First-principles data

Within rev-vdW-DF2, MoVS4 (P-6m2) is found to have a volume of 17.4 A^3/atom.
Within optB86b-vdW, Cu is found to have a volume of 11.7 A^3/atom. When it is measured, the volume is 11.81 Å³/atom (diffraction).
Within PET-OMat-S (machine-learned potential), rhombohedral Mo₂CoNiSi₂ (R-3m, no. 166) is found to have a volume of 14.7 A^3/atom.
HgZn3Se2Te2 (Pmm2) (+1% uniaxial strain along [100]) was studied in Stillinger-Weber (force field), where its volume equals 26.9 A^3/atom.
Within GFN1-xTB (tight binding), alpha-Sn (Fd-3m, no. 227) (-1% (111) biaxial strain) is found to have a volume of 34.0 A^3/atom. Measurements on unstrained Sn (Fd-3m) find a volume of 34.19 Å³/atom (diffraction).
tetragonal InLiO (P4/mmm, no. 123) (+1.5% (110) biaxial strain) was studied in PBEsol, where its volume equals 13.4 A^3/atom.
BaSrTi2O6 (P4/mmm) was studied in PBE, where its volume equals 12.6 A^3/atom.
Within PBE, T′-Pr2CuO4 (I4/mmm) (-1% biaxial strain in the (001) plane) is found to have a volume of 13.2 A^3/atom. Experiment gives unstrained Pr2CuO4 (I4/mmm) a volume of 13.69 Å³/atom (diffraction).
Within PBE, rhombohedral ordered Sn₀.₂₅Si₀.₇₅ (R3m, no. 160) is found to have a volume of 24.0 A^3/atom.
Within PBEsol, rhombohedral ZrNiSi₄ (R-3m, no. 166) is found to have a volume of 15.4 A^3/atom.
Within PBE, orthorhombic Nb₃IrNi₂ (Pmma, no. 51) is found to have a volume of 15.1 A^3/atom.
Within SevenNet-l3i5 (machine-learned potential), tetragonal IrNiCu₄Ga₄ (P4mm, no. 99) (uniaxial strain ∥ [001]: -1.5%) is found to have a volume of 13.3 A^3/atom.
Within MACE-MPA-0 (machine-learned potential), monoclinic Cd₃S₂Se (Cm, no. 8) is found to have a volume of 27.6 A^3/atom.
Within PBE, trigonal Cu₄ScGa₃O₈ (P-3m1, no. 164) is found to have a volume of 11.8 A^3/atom.
tetragonal LuAu₂ (I4/mmm, no. 139) was studied in MACE-MPA-0 (machine-learned potential), where its volume equals 20.2 A^3/atom.
tetragonal Zn₂Cd₂O₃S (P4/mmm, no. 123) was studied in PBEsol, where its volume equals 13.2 A^3/atom.